Calculated properties

- zinc sulfide (ZnS) (P3m1), uniaxially strained by -3.6% along [0001], zero transverse strain: RPBE harmonic mean of the directional hole effective masses 0.423 mₑ [experimental value: unstrained ZnS (phase not stated): hole mass 0.59 m_e]
- SiGe (Pmma), under 3 GPa: GFN1-xTB (tight binding) frequency of the lowest Γ-point optical mode (negative values denote imaginary frequencies) 66.04 cm^-1
- WO2 (P63/mmc): PBE+D3(BJ) mean atomic volume 11.6 Å³/atom [experimental value: WO2 (P21/c): volume 11.09 Å³/atom (diffraction)]
- Ca2V12As4P3 (P-6): PBE largest local magnetic moment (spin contribution) 0.000 μ_B
- PbGeSeTe (R3m): MACE-MPA-0 (machine-learned potential) B0 30 GPa
- Ca₂MnNbO₆ (P4/mmm): LDA magnetic moment 0.34 μ_B/atom
- Zr₃TiO₈ (C222), (100) biaxial strain, ε∥ = -2.25%, ε⊥ = 0: PBEsol total energy per atom referenced to zero strain 17.90 meV per atom, mean in-plane stress σ∥ (positive = tensile) -9.427 GPa
- K3Li3Bi2 (P-6m2): PET-OMat-S (machine-learned potential) (remark: without LO-TO splitting) highest Γ-point phonon frequency 221 cm^-1
- Pb₄AlRuTa₂O₁₂ (I4/mmm): PBEsol ρ 10.09 g/cm^3, average nearest-neighbor distance ⟨dNN⟩ 2.090 Å, unit cell dimension a 5.613 Å, unit-cell edge length c 15.78 Å, ⟨d⟩ from the Al site to its 6 NNs 1.929 Å
- Au2InGaO4 (C2/m): r²SCAN+D3(BJ)-ATM formation energy -1.24 eV/atom
- SnCdTe₂ (R3̄m), +1.12% [0001]/[112̄0] shear strain: RPBE density of states within about 0.2 eV of the Fermi energy 0.239 states/eV per atom, Fermi-surface average of vF 6.107 10⁵ m/s
- La2YAlO6 (P4/mmm): LAK mean atomic volume 13.7 Å³/atom
- Fe₃Ni₂ (Fmmm), +1% (001) biaxial strain: EAM (force field) total energy per atom referenced to zero strain 2.494 meV per atom, mean in-plane stress σ∥ (positive = tensile) 3.480 GPa
- Pt₂Sn₃ (P6₃/mmc): PBE theoretical band gap 0.00 eV
- Co₄Al₃Si (R3), +0.8% (0001) biaxial strain: r2SCAN magnetic moment 0.34 μ_B/atom
- Al₄GeO₈ (C2/m): MACE-MPA-0 (machine-learned potential) G_VRH 95.34 GPa, polycrystalline Young's modulus (Hill) 240.8 GPa, VRH Poisson's ratio 0.263, longitudinal sound velocity vl (polycrystalline) 8.762 km s⁻¹, polycrystalline shear wave velocity 4.969 km s⁻¹, elastic-constant Debye temperature TD 758.3 K
- CoPtNiAl₃ (Amm2): SCAN density of states within about 0.2 eV of the Fermi energy 0.228 states/eV per atom, spin polarisation of the electronic states near the Fermi level 10.38 %, largest local magnetic moment (spin contribution) 1.318 μ_B
- CdSc₂PbO₆ (P6̄m2): PBE theoretical band gap 0.00 eV
- Sr2IrO4 (I4/mmm), on the lattice of Sr2HfO4: MS2 magnetic moment 0.16 μ_B/atom [experimental value: unstrained Sr2IrO4 (K2NiF4 type): saturation moment per atom 0.02 μB (in a saturating field, weak ferromagnetism of canted antiferromagnet, isothermal magnetisation)]
- Pd₃Ni₂Sb₂ (Ibam): PBE mean atomic volume 15.9 Å³/atom
- cubic calcium zirconate (Pm3̄m): SevenNet-l3i5+D3(BJ) (machine-learned potential) formation energy -3.13 eV/atom [experimental value: CaZrO3 (Pnma): formation enthalpy -1766.9 kJ/mol (298 K)]
- zinc manganite (ZnMn₂O₄) (I4₁/amd), uniaxial [001] strain of +2.4%: PBE (remark: not the ground state) magnetic moment 1.14 μ_B/atom
- wurtzite AlSb (P63mc), -0.5% biaxial strain in the (11-20) plane: GLLB-SC harmonic mean of the directional hole effective masses 0.289 mₑ [experimental value: unstrained AlSb (F-43m): hole mass 0.4 m_e (mean value)]
- Zr2TiMoS8 (P2/m), +1% uniaxial strain along [100]: rev-vdW-DF2 maximum first-shell bond length around molybdenum 2.466 Å, average lateral strain -0.164 %
- AsSi2TaO8 (I-4m2): PBE theoretical lowest direct band-gap energy E_dir 2.229 eV
- Al₃B₅N₈ (Cm), uniaxial [100] strain of -2%: GLLB-SC electron band mass 0.43 mₑ
- V₂Sn₃S₈Se₂ (P3m1), +1.5% (0001) biaxial strain: PBE+D3(BJ) mean atomic volume 21.0 Å³/atom
- TaNbN₂ (P6̄m2), +1.5% (0001) biaxial strain: PBE density of states within about 0.2 eV of the Fermi energy 0.209 states/eV per atom, Fermi-surface average of vF 4.628 10⁵ m/s, total energy per atom referenced to zero strain 10.79 meV per atom, mean in-plane stress σ∥ (positive = tensile) 10.47 GPa
- Ba₂ZrHfO₆ (Fm3̄m): SCAN (remark: doubtful: it includes the strain energy of another functional's geometry) total energy with respect to the P4/mmm structure -1.28 meV per atom
- BaCaZr₂O₆ (Amm2): MACE-MPA-0 (machine-learned potential) frequency of the lowest Γ-point optical mode (negative values denote imaginary frequencies) -93.02 cm^-1
- Ba2PbSnO6 (P4/mmm): PBE (remark: doubtful) density of states within about 0.2 eV of the Fermi energy 0.062 states/eV per atom
- Pb₂FeAsO₆ (Fm3̄m), under 5 GPa: PET-OMat-S (machine-learned potential) mean atomic volume 11.8 Å³/atom